Computed values

Task: estimate the PBE result for Pb₂GaSbO₆ [P4/mmm].
Answer: volume 13.0 Å³/atom

Q: What does PW91+SOC give for rock-salt hafnium(III) nitride [Fm-3m]?
A: The density of states within about 0.2 eV of the Fermi level is 0.310 states/eV per atom and the mean Fermi velocity is 10.47 10⁵ m/s.

Q: What does SevenNet-0 (machine-learned potential) give for TaSi₅C₄Ge₂ [P3m1]?
A: The volume is 13.7 Å³/atom.

Task: estimate the PBE result for Hf₂Si₂PI [P4mm].
Answer: bulk modulus 54 GPa

Q: What does PBE give for yttrium monoaluminate [Imma] ((001) plane strained biaxially by -1%)?
A: The theoretical band gap is 4.37 eV.

Task: estimate the rev-vdW-DF2 result for HfSi3C2Ge2 [P3m1].
Answer: energy of formation 0.06 eV/atom

Q: What does mBJ give for ordered Cd₀.₅Zn₀.₅O [R3m]?
A: The theoretical smallest direct gap is 1.684 eV.

Task: estimate the PBEsol result for AuGaAl [F-43m] (using the CuGaAl cell parameters).
Answer: density of states within about 0.2 eV of the Fermi level 0.257 states/eV per atom, mean Fermi velocity 12.16 10⁵ m/s, shear modulus (Hill average) 28.68 GPa, Young's modulus (Hill average) 82.56 GPa, elastic constant C11 252.3 GPa and elastic constant C12 214.9 GPa

Task: estimate the optB86b-vdW result for face-centered cubic elemental ruthenium.
Answer: density of states within about 0.2 eV of the Fermi level 1.080 states/eV per atom, mean Fermi velocity 6.827 10⁵ m/s, shear modulus (Hill average) 189.3 GPa, Young's modulus (Hill average) 476.3 GPa, elastic constant C11 494.4 GPa and elastic constant C12 244.4 GPa
Measurements on Ru (P63/mmc) find a shear modulus of 172.6 GPa and a Young's modulus of 410 GPa (polycrystal, as cast).

Q: What does revPBE give for HfIrSi2 [Pmn21] (remark: doubtful: it includes the strain energy of another functional's geometry)?
A: The energy of formation is -0.62 eV/atom.

Task: estimate the GW (G₀W₀@LDA) result for CuAu-ordered Ga2PAs [P-4m2] (-3% biaxial strain in the (001) plane, other dimensions held).
Answer: theoretical band gap 1.49 eV
Experiment gives unstrained Ga2PAs (alloy, F-43m) a band gap of 2.0 eV (300 K).

Task: estimate the r2SCAN result for SrPbNb₂O₆ [I-42m].
Answer: density 7.241 g/cm³, mean distance to the nearest neighbour 2.166 Å, lattice constant a 5.704 Å, lattice constant c 8.129 Å and mean distance from the Nb site to its 6 nearest neighbours 2.030 Å

Task: estimate the PBEsol result for TaSbO5 [Pm].
Answer: volume 13.7 Å³/atom

Q: What does GW (G₀W₀@PBE) give for ordered Sc₀.₅Ga₀.₅N [R-3m] ((0001) plane strained biaxially by +1%)?
A: The theoretical band gap is 2.58 eV.

Task: estimate the PBE result for BaCaHf₂O₆ [P4/mmm].
Answer: energy of formation -3.32 eV/atom

Task: estimate the RPBE+D3 result for Be2BiBr [P3m1].
Answer: theoretical band gap 0.00 eV

Task: estimate the PBEsol result for ordered Ga₀.₅Al₀.₅P [P-4m2] ((110) plane strained biaxially by +1.2%).
Answer: energy relative to the unstrained cell 2.273 meV/atom and mean in-plane stress, positive in tension 1.538 GPa

Q: What does SevenNet-0 (machine-learned potential) give for ordered Si₀.₅Ge₀.₅ [Pm] (-1.6% [010] uniaxial strain)?
A: The volume is 21.9 Å³/atom.

Task: estimate the CHGNet 0.3.0 (machine-learned potential) result for Ti₂IrNiSi₂ [Pmn2₁] ((100) plane strained biaxially by +3%).
Answer: volume 14.2 Å³/atom

Q: What does PBE give for an ultrathin sheet of ordered SnS₀.₅Te₀.₅?
A: The lattice constant a is 4.393 Å, the mean distance to the nearest neighbour is 2.739 Å, the height between the outermost atoms is 2.912 Å, the shortest distance from Sn to its first shell of neighbours is 2.566 Å and the longest distance from Sn to its first shell of neighbours is 3.107 Å.

Task: estimate the LAK result for TiTaO₄ [Cmmm].
Answer: net moment 0.14 μB/atom

Task: estimate the PBEsol result for TaSF2 [P4/mmm].
Answer: energy of formation -2.01 eV/atom

Task: estimate the PBEsol result for MoV₃Se₈ [C2/m] ((001) plane strained biaxially by -2.4%).
Answer: volume 17.8 Å³/atom

Task: estimate the PBE result for GaAl₃B₂As₆ [Cm] ((001) plane strained biaxially by -1%).
Answer: lattice constant a 14.22 Å, lattice constant b 3.756 Å, lattice constant c 9.222 Å, density 4.340 g/cm³, mean distance to the nearest neighbour 2.252 Å and shortest distance from Al to its first shell of neighbours 2.403 Å

Task: estimate the PBE result for TiTaC2 [R-3m].
Answer: density of states within about 0.2 eV of the Fermi level 0.305 states/eV per atom, mean Fermi velocity 6.622 10⁵ m/s, Drude plasma energy (mean over directions) 6.088 eV, Drude plasma energy (in the basal plane) 6.035 eV, Drude plasma energy (along c) 6.195 eV and resistivity times mean free path, ρλ (mean over directions) 9.545 10⁻¹⁶ Ω m²

Q: What does PBEsol give for ZrAl3-type Pd₃In (relaxed from I4/mmm polymorph 1)?
A: The bulk modulus is 173 GPa.

Q: What does PET-OMat-S+D3(BJ) (machine-learned potential) give for magnesium metastannate [I4/mcm]?
A: The volume is 12.0 Å³/atom.

Task: estimate the CHGNet 0.3.0 (machine-learned potential) result for an ultrathin sheet of nickel monoxide (under an in-plane biaxial strain of +0.75%).
Answer: energy relative to the unstrained cell 0.884 meV/atom and mean in-plane stress, positive in tension 0.322 N/m

Task: estimate the PW91 result for rock-salt tin monotelluride [Fm-3m] (external pressure of 2 GPa).
Answer: volume 31.3 Å³/atom
As measured, SnTe (Fm-3m) at ambient pressure has a volume of 31.55 Å³/atom (diffraction).

Task: estimate the PBE0@PBE result for willemite-II Si3N4 [I-43d] (at 6 GPa).
Answer: theoretical smallest direct gap 6.512 eV
As measured, Si3N4 (Fd-3m) at ambient pressure has a band gap of 4.85 eV (powder, soft X-ray emission and absorption).

Task: estimate the PBEsol result for Sn₂PbSi₅ [Cmm2] ((001) plane strained biaxially by +1%).
Answer: density of states within about 0.2 eV of the Fermi level 0.087 states/eV per atom, energy relative to the unstrained cell 1.494 meV/atom and mean in-plane stress, positive in tension 0.979 GPa

Task: estimate the LAK result for ZrHf₂NbN₄ [Cmmm] (+2.4% [010] uniaxial strain).
Answer: density of states within about 0.2 eV of the Fermi level 0.357 states/eV per atom